Computed values

When Bi4P3Cl3 in C2/m (-1.5% biaxial strain in the (001) plane) is calculated with LDA, the near-Fermi-level density of states (DOS, window half-width ≈ 0.2 eV) is 0.321 states/eV per atom.

When Sr$_2$HfPbO$_6$ in Fm$\bar{3}$m is calculated with r2SCAN, the average volume per atom is 14.5 Å³ per atom.

We ran PBEsol on Sc3YAl2N6 in Cm and found that its m$_e$* is 0.66 mₑ.

When BaCdSbF in P4/nmm (lattice fixed to that of BaCdAsF) is calculated with RPBE, the theoretical minimum direct band gap is 0.498 eV.

When SnGeSiO$_6$ in P2 is calculated with PBEsol (remark: doubtful: it includes the strain energy of another functional's geometry), the formation enthalpy is -1.90 eV atom⁻¹.

We ran GW (G₀W₀@PBE) on HfSiO4 in Cmmm (+2.4% biaxial strain in the (100) plane, other dimensions held) and found that its theoretical minimum direct band gap is 3.602 eV.

Measurements on CsCdCl3 (P63/mmc) find an optical gap of 4.75 eV (optical absorption). When cubic perovskite CsCdCl$_3$ is calculated with RPBE, the theoretical minimum direct band gap is 1.978 eV.

We ran LDA on PtBi$_2$ in I4/mmm (+2% equibiaxial strain in (001), other strain components zero) and found that its near-Fermi-level density of states (DOS, window half-width ≈ 0.2 eV) is 0.468 states/eV per atom.

We ran PBE on CuAu-ordered Ga$_2$SbAs in P$\bar{4}$m2 (+1.6% equibiaxial strain in (110)) and found that its out-of-plane strain normal to (110) is -1.440 %.

When RuCo$_3$Ni$_2$ in Pmmm is calculated with WC, the near-Fermi-level density of states (DOS, window half-width ≈ 0.2 eV) is 1.311 states/eV per atom, the spin polarization around the Fermi energy is -29.65 % and the largest single-site spin moment (m$_{max}$) is 1.677 Bohr magnetons.

We ran PBE on MgMn5S3Se3 in P3m1 (on the lattice of MgCd5S3Se3) and found that its theoretical bandgap energy is 0.48 eV.

We ran HSE06@PBE on CdBiS$_2$Cl in Pnma (-1% equibiaxial strain in (100)) and found that its theoretical minimum direct band gap is 2.946 eV.